First-principles data

At the HSE06 hybrid DFT level, ZrO(SeO3) (Pnma) shows a calculated least direct gap of 5.82 eV. According to r²SCAN+U, NbTa$_3$Cu$_2$O$_{11}$ (No. 9) has a calculated least direct gap of 2.10 eV. According to HSE06 hybrid DFT, Nd2Hf2O7 (Fd-3m) (remark: 4f levels left out) has a calculated least direct gap of 5.52 eV. As measured, it has a band gap of 5.0 eV (single crystal, ultraviolet absorption). According to HSE06 hybrid DFT, w-BN (No. 186) has a calculated least direct gap of 9.95 eV. In the lab, BN (hexagonal (h-BN), P63/mmc) shows a smallest direct gap of 6.4 eV (film, 300 K, photocurrent spectroscopy). According to HSE06 hybrid DFT, LiSH (No. 129) has a calculated least direct gap of 3.94 eV. At the HSE06 hybrid DFT level, ilmenite-type SnZnO$_3$ shows a calculated least direct gap of 3.48 eV. In the lab, it shows an optical gap of 3.7 eV (at an unstated temperature, by optical absorption). According to r²SCAN+rVV10, V$_3$ScO$_9$ (No. 15) has a calculated least direct gap of 3.00 eV. According to HSE06+D3, Rb2Na2Sn2Sb2BrCl (P-3m1) has a calculated least direct gap of 1.73 eV and an energy above competing phases of 22 meV/atom. At the HSE06 hybrid DFT level, β-quartz SiO$_2$ shows a calculated least direct gap of 7.70 eV. In experiments on SiO2 (P42/mnm), the optical gap is 8.75 eV (single crystal, 290 K, optical absorption threshold). At the r²SCAN+U level, AuFeO$_2$ (No. 132) shows a calculated least direct gap of 0.56 eV. According to r2SCAN meta-GGA, GaScSrBaO₅ (C2) has a calculated least direct gap of 3.51 eV. At the r²SCANh level, Mg$_3$P$_2$ (No. 164) shows a calculated least direct gap of 3.00 eV, a density of 2.31 g/cm³ and an energy above competing phases of 38 meV/atom. Experiment gives Mg3P2 (Ia-3) a band gap of 1.6 eV (approximate value) and a density of 2.055 g/cm³. According to HSE06 hybrid DFT, Zn$_2$HgSbI$_3$ (No. 25) has a calculated least direct gap of 1.30 eV. According to HSE06 hybrid DFT, GaZnGeN$_3$ (No. 4) has a calculated least direct gap of 3.16 eV, a calculated band gap with spin-orbit coupling of 3.16 eV, a density of 6.08 g/cm³ and an energy above competing phases of 5 meV/atom. In the lab, GaZnGeN3 (alloy, P63mc) shows a band gap of 3.03 eV (diffuse reflectance). At the r²SCANh level, SnZn$_2$GeN$_4$ (No. 31) shows a calculated least direct gap of 1.80 eV and a density of 6.41 g/cm³. At the r²SCANh level, BIBO (BiB$_3$O$_6$) shows a calculated least direct gap of 5.80 eV, a calculated band gap with spin-orbit coupling of 4.81 eV, a density of 4.95 g/cm³ and an energy above competing phases of 13 meV/atom. When BiB3O6 (C2) is measured, the band gap is 4.55 eV (single crystal) and the density is 5.033 g/cm³ (α, single crystal). At the HSE06 hybrid DFT level, MgTe (No. 194) shows a calculated least direct gap of 2.17 eV. As measured, MgTe (F-43m) has a band gap of 3.5 eV (quoted in the Experimental column of Table 1). At the HSE06 hybrid DFT level, Tc$_2$ZnO$_8$ (No. 147) shows a calculated least direct gap of 4.51 eV. According to HSE06 hybrid DFT, ordered Ga$_{0.5}$Al$_{0.5}$I$_2$ (No. 33) has a calculated least direct gap of 3.67 eV. At the HSE06 hybrid DFT level, SnZrF$_6$ (No. 148) shows a calculated least direct gap of 5.38 eV and a calculated band gap with spin-orbit coupling of 5.32 eV. At the r²SCAN+U level, Ag$_2$Ni$_3$Mn$_3$FePtAs$_2$O$_{24}$P$_4$ (No. 3) shows a calculated least direct gap of 1.16 eV. According to HSE06 hybrid DFT, Tl$_3$KTe$_2$SeS (No. 4) has a calculated least direct gap of 1.45 eV. According to HSE06+D3, CdMg$_3$Ba$_2$As$_4$ (No. 115) has a calculated least direct gap of 1.08 eV, a calculated band gap with spin-orbit coupling of 1.04 eV, a density of 5.19 g/cm³ and an energy above competing phases of 19 meV/atom. According to r2SCAN meta-GGA, TlBO2 (P41) has a calculated least direct gap of 3.18 eV.